Computed values

β-sulfur(VI) oxide (P2₁/c) / hybrid DFT (HSE06) / calculated smallest direct band-gap energy Eg,dir 7.59 eV
monoclinic AgAuPt₄ (C2/m) / DFT (r2SCAN) / shear modulus 44 GPa / modulus of elasticity in tension 122 GPa
orthorhombic N₂NbY (Pnma) / DFT (r2SCAN) / V/N 12.6 Å^3/atom
CuGaSiTe4 (I-4), (100) surface, slab: large / the study of adsorption in HSE06 (starting from r²SCAN+rVV10's structures) / E_ads of CO (HSE06) -0.60 eV
trigonal Mg₂Zr (P3̄m1), (0001) surface plane / DFT (r2SCAN) / E_surf 0.77 J/m^2
rhombohedral Al₂C₅Cd₂Ti₉Tl₂ (R3m) / r²SCAN+rVV10 / ρ_calc 6.61 g/cm3 / E_compound − E_competing phases 36 meV atom⁻¹ / energy of cohesion 5.56 eV/atom / electronic DOS g(EF) 0.37 per eV per atom
rhombohedral CoMn₂SnTi₄ (R3̄m) / DFT (r2SCAN) / B0 97 GPa
tetragonal As₂In₃LiTe₂ (P4̄m2) / hybrid DFT (HSE06) / calculated smallest direct band-gap energy Eg,dir 1.14 eV / calculated Eg (with SOC) 0.94 eV
orthorhombic AlBa₆In₅K₆P₁₂ (P2₁2₁2) / r²SCAN+rVV10 / B0 34 GPa
tetragonal B₂BaC₂ (P4/mbm) / DFT (r2SCAN) / shear modulus 85 GPa / modulus of elasticity in tension 207 GPa
ZrPt (Cmcm), (010) surface / DFT (r2SCAN) / vacuum work function 3.79 eV
ZnV2O6 (C2/m) / DFT (r2SCAN) / V/N 11.9 Å^3/atom [observed: ZnV2O6 (C2): volume 11.07 Å³/atom (diffraction)]
ZnGeWO6 (P312) / DFT (r2SCAN) / calculated smallest direct band-gap energy Eg,dir 2.88 eV
RbPuCl6 (P-31c) / r²SCAN+U / calculated bandgap energy 1.51 eV
rhombohedral MgHfO₃ (magnesium hafnate) (R3c) / hybrid DFT (HSE06) / calculated smallest direct band-gap energy Eg,dir 6.93 eV / calculated Eg (with SOC) 6.89 eV / ρ_calc 7.32 g/cm3 / E_compound − E_competing phases 29 meV atom⁻¹
SrPt3O6 (C2/m) / DFT (r2SCAN) / shear modulus 38 GPa / modulus of elasticity in tension 100 GPa